How well do first-principles methods describe Li6NBr3 (Fm-3m)?

Lattice constant a. Experiment gives 8.895 Å (diffraction). Calculations give 9.007 Å with PBE and 8.879 Å with PBEsol.

Volume. In the lab it is 17.59 Å³/atom (diffraction). Calculations give 17.64 Å³/atom with PBE+D4, 18.66 Å³/atom with SevenNet-0 (machine-learned potential), 18.23 Å³/atom with PET-OMat-S (machine-learned potential), 16.55 Å³/atom with LDA, 17.92 Å³/atom with rSCAN, 16.9 Å³/atom with SevenNet-l3i5+D3(BJ) (machine-learned potential), 18.28 Å³/atom with PBE, 17.76 Å³/atom with r2SCAN+D4, 17.5 Å³/atom with PBEsol, 17.93 Å³/atom with HSE06, 17.66 Å³/atom with r2SCAN+rVV10 and 17.99 Å³/atom with r²SCAN.